DFT results

Mg1 Nd2 O6 Ti1 [P2₁/m] by r²SCAN (remark: 4f moments left out) → net magnetization 0.00 Bohr magnetons per atom
C5 La2 Zr4 [R3̄m] by r²SCAN → mean atomic volume 16.5 Å3/atom
As1 La3 S3 [R3c] by r2SCAN+rVV10 → calculated band gap Eg 1.15 eV
HfO2: monoclinic HfO2 with 2 O added, in charge state −2, structure bd5dfc by our DFT code (PBEsol) → energy difference ΔE with respect to the starting configuration 0.10 eV
Si: silicon with 2 B added and 3 Si removed, in charge state −1, structure 436ba7 by our DFT code (PBEsol) → energy difference ΔE with respect to the starting configuration -0.23 eV
CH3|Si1Ge3Si1|Cl at +1.5% strain with 15×10¹² electrons per cm² by VASP (PBE, rigid bands) → VG 2.96 V, capacitive equivalent oxide thickness (CET) 1.92 nm
N5 Y1 Zr3 [Cm], compare: mixture by LDA against the same mixture → LDA energy relative to the mixture of competing phases 58 meV atom⁻¹
S4 Sn3 Sr1 [Cm] by r²SCAN → mean atomic volume 26.2 Å3/atom
Rh1 Te4 [P2₁/c] by r²SCAN → mean atomic volume 28.6 Å3/atom
dilute solid solution of bismuth in iridium held at 800 °C and −0.5 GPa by VASP (PBE) (remark: positive pressure is hydrostatic tension) → barrier for the solute jump into a neighboring vacancy 0.454 eV, solute relaxation volume (ΔV_rel) 8.74 Å³, jump-rate prefactor 1.94 THz, log10 impurity diffusivity [cm^2/s] -15.35
Ba1 N1 Ni1 [Pbcm] by r²SCAN → theoretical density 5.75 g/cm3, signed distance to the hull of all other phases (positive above) -48 meV atom⁻¹, cohesive energy Ec 4.42 eV/atom, electronic density of states at the Fermi level N(EF) 0.06 per eV per atom
ZrNF [P-421m], (001) surface by r2SCAN+rVV10 → E_vac − E_VBM (semilocal DFT) 8.10 eV, electron affinity (semilocal DFT) 5.70 eV
Al3 Li1 O9 Ti2 [C2/m] by r²SCAN → mean atomic volume 10.3 Å3/atom
F1 Lu1 S1 [I4/m] by r²SCAN → theoretical density 6.28 g/cm3, signed distance to the hull of all other phases (positive above) 116 meV atom⁻¹, cohesive energy Ec 5.85 eV/atom [experiment: F1 Lu1 S1 (hexagonal β, P63/mmc): density 6.73 g/cm³ (X-ray density)]
Ba1 Pd4 Sr1 Y2 [Pmm2] by r²SCAN → theoretical density 6.63 g/cm3, cohesive energy Ec 4.29 eV/atom, electronic density of states at the Fermi level N(EF) 0.59 per eV per atom
2H-SiC by r²SCAN → theoretical density 3.22 g/cm3, signed distance to the hull of all other phases (positive above) -295 meV atom⁻¹, cohesive energy Ec 6.44 eV/atom [experiment: density 3.2 g/cm³ (2H wurtzite, single crystal, X-ray density, X-ray diffraction); SiC (phase not stated): cohesive energy 283 kcal/mol (heat of vaporization)]
Ge1 Ir1 Nb1 [Pnma], compare: structure by RPBE against the same structure → RPBE energy above the lower-energy polymorph in the attempt's report 103 meV atom⁻¹
Ir3P2 [P-4m2], (211) surface by r²SCAN → surface formation energy 1.65 J/m²
Al1 O6 Sc1 Te1 [P312] by r²SCAN → mean atomic volume 10.8 Å3/atom
Au/Ag(111) surface strained by +1% by our DFT code (PBE) → mean d-band energy -3.41 eV, minimum exchange energy with the second layer -0.02 eV, OH scaling-relation residual 0.12 eV, ORR overpotential η_ORR 0.711 V
Ir2 Mg4 Pt1 [I4/mmm] by LDA → net magnetization 0.00 Bohr magnetons per atom
S2 Sc2 Se1(131) surface [C2/m] by band alignment in G0W0 (on r2SCAN's bands) → G0W0 ionization potential 6.17 eV, E_vac − E_CBM (G0W0, most stable face) 4.21 eV
La6 O12 W1 [R3̄] by HSE → calculated lowest direct bandgap 4.63 eV
Hf1 N2 S2 Tb2 [Cmce] by r²SCAN (remark: 4f moments left out) → net magnetization 0.00 Bohr magnetons per atom
Eu2Ir2I [P-6m2] by r²SCAN (remark: the magnetic order is undecided) → maximum magnetic moment on an individual atom 6.79 μB, net magnetization 1.06 T, modulus of the electron spin polarization P(EF) 86 %
rock-salt ZnO [Fm-3m] by HSE → calculated band gap Eg 2.74 eV [experiment: ZnO (P63mc): band gap 3.3 eV (298 K)]
In2O3: In2O3 with 3 O removed, in charge state +2, structure 6ba295 by r²SCAN → energy difference ΔE with respect to the starting configuration 0.07 eV
Sb2 Ti1(112) surface [I4/mcm] by GGA-PBE → surface formation energy 0.82 J/m²
U3Cu4Ge4 [Immm] by r²SCAN → maximum magnetic moment on an individual atom 2.44 μB, net magnetization 0.00 T, modulus of the electron spin polarization P(EF) 0.0 %, energy by which FM order is favored over the best competing order -36 meV per magnetic atom [experiment: net moment 0.464 μB/atom (along a, on a single crystal)]
NaLiMoO4 [P31c] by r²SCAN → mean atomic volume 13.7 Å3/atom
zinc-blende ZnS, Li incorporated on the Zn sublattice (Li_{Zn}) by the study of a defect (r2SCAN, against HSE06's band edges, with one trapped carrier's self-interaction removed) → E_f(defect) at EF = (EV + EC)/2 for the most favorable chemical potentials -0.13 eV
Cd1 Cu4 Ho1(100) surface [F4̄3m] by r²SCAN → surface formation energy 1.60 J/m²